Simulation summary

When AuI (P42/ncm) is measured, a = 4.35 Å (AuI type, tetragonal). DFT-HSE06 predicts that AuI (P42/ncm) has a cell parameter a of 4.968 Å and a c-axis lattice parameter of 13.512 Å.

Measurements on CoBr2 (P-3m1) find a = 3.69 Å. r2SCAN+rVV10 gives CoBr2 (P-3m1) a cell parameter a of 3.719 Å and a c-axis lattice parameter of 6.061 Å.

Measurements on Ta5Si3 (I4/mcm) find a formation enthalpy of -76 kcal/mol (298 K). optB86b-vdW predicts that alpha-Ta5Si3 has a formation enthalpy of -0.60 eV/atom.

rVV10 predicts that FeB-type TiSi has an atomic volume of 15.0 A^3/atom.

In the lab, SrWO4 (I41/a) shows a = 5.4 Å (tetragonal). rev-vdW-DF2 predicts that scheelite SrWO4 has a cell parameter a of 5.433 Å and a c-axis lattice parameter of 11.964 Å.

r2SCAN+rVV10 gives delafossite PdCrO2 a formation enthalpy of -1.73 eV/atom.

In experiments on CsH2PO4 (P21/m), the volume is 14.67 Å³/atom (diffraction). r2SCAN0 gives monoclinic CsH2PO4 (P21/m, #11) an atomic volume of 14.4 A^3/atom.

As measured, SnO (P4/nmm) has a formation enthalpy of -286 kJ/mol (tetragonal). BEEF-vdW, with its ensemble's spread gives α-SnO a formation enthalpy of -1.31 eV/atom.

HSE06+D3 predicts that SrSeO4 (P21/c) has a theoretical lowest direct bandgap of 6.20 eV.

When LiH (Fm-3m) is measured, the zone-centre TO phonon is 584 cm⁻¹ (table mostly at 300 K). PBE0 gives cubic LiH (Fm-3m, #225) a zone-centre transverse optical phonon frequency of 605 cm^-1.

MS2 gives Cs2PdSe8 (I41/acd) a formation enthalpy of -0.55 eV/atom.

G0W0@HSE06 gives monoclinic P2Se5 (P21/c, #14) (after r2SCAN+rVV10 structural relaxation) a theoretical lowest direct bandgap of 2.60 eV.

Experiment gives AgGaSe2 (I-42d) a band gap of 1.8 eV (powder, optical band gap). PBE0 gives chalcopyrite AgGaSe2 (I-42d, #122) a theoretical energy gap of 2.01 eV.

r2SCAN+D3 gives TmNi2B2C (I4/mmm) an atomic volume of 10.4 A^3/atom.

Experimentally, PbBi2S4 (Pnma) has a = 11.742, b = 4.081, c = 14.522 Å (diffraction, on the paper's own axes). DFT (LDA) gives orthorhombic PbBi2S4 (Pnma, #62) a cell parameter a of 11.522 Å, a unit-cell edge length b of 4.019 Å and a c-axis lattice parameter of 14.330 Å.

DFT-HSE06 gives orthorhombic K2PdSe10 (Pbam, #55) a formation enthalpy of -0.46 eV/atom.